Computed values

compound & symmetry & case & theory & remark & result & lab value \\
\hline
Li3Ag2(110) & P4/mmm & 4.5 Å thick layer & PBE+D4 & doubtful: it includes the strain energy of another functional's geometry & specific surface energy 0.79 J m-2 & - \\
W2S3Se & Cm & sheet, 1 layer & r2SCAN+rVV10 & doubtful & ionization potential 5.96 eV & - \\
Mg8O7N & I4/mmm & distant dopant pair & SCAN & - & net spin magnetic moment per cell 2 μ_B; maximum spin magnetic moment on a single atom 0.533 μ_B & - \\
Ca3La3Pb2 & R-3m & neutral La vacancy, 32-atom cell & r²SCAN & - & near-Fermi-level density of states (DOS, window half-width ≈ 0.4 eV) 0.756 states/eV per atom & - \\
Cs4SnPb3Br12 & Im-3m & - & r²SCAN & - & electron effective mass m* 0.21 m0 & - \\
ZrTa4C5 & C2/m & - & GGA-PBE & - & unit-cell parameter a 5.535 angstrom; b 3.196 angstrom; c-axis lattice parameter 13.19 angstrom & - \\
bcc wolfram & - & - & GGA-PBE & - & V/N 16.2 A^3/atom & volume 15.85 Å³/atom (298 K, diffraction) \\
Mo5B2Si & Fmmm & phosphorus incorporated on the boron sublattice, substituted fraction x = 1/8 & GGA-PBEsol & - & substitutional energy 0.34 eV & - \\
orthorhombic palladium monosilicide(001) & - & 18.3 Å thick layer & GGA-PBEsol & - & near-Fermi-level density of states (DOS, window half-width ≈ 0.2 eV) 0.337 states/eV per atom & - \\
SnSiGe2 & P3m1 & ε_biaxial = +2%, strain plane (0001) & r²SCAN & - & near-Fermi-level density of states (DOS, window half-width ≈ 0.4 eV) 0.071 states/eV per atom & - \\
CdI2 & - & Tl substituting for Cd in a sheet, 1 in 12 & rSCAN & - & net spin magnetic moment per cell 1 μ_B; maximum spin magnetic moment on a single atom 0.222 μ_B & - \\
Sc2GaN3 & Immm & silicon incorporated on the nitrogen sublattice (site 1 of 2), doped with 16.7% silicon & vdW-DF2 & - & calculated occupied-unoccupied gap 0.000 eV & - \\
ZnCd3O4 & P-43m & neutral Zn vacancy, 32-atom cell & PBE+D3(BJ) & doubtful: the moment doesn't fit the electron count, so bands are partly filled on this k-mesh & net spin magnetic moment per cell 1.822 μ_B; maximum spin magnetic moment on a single atom 0.254 μ_B & - \\
Ni2GeSi & Pmc21 & - & GGA-PBE & - & near-Fermi-level density of states (DOS, window half-width ≈ 0.2 eV) 0.282 states/eV per atom & - \\
Pd2Ni5 & C2/m & - & GGA-PBEsol & - & magnetization M 0.57 μ_B/atom & - \\
NiIn2 & I4/mcm & - & PET-OMat-S (machine-learned potential) & - & V/N 19.0 A^3/atom & - \\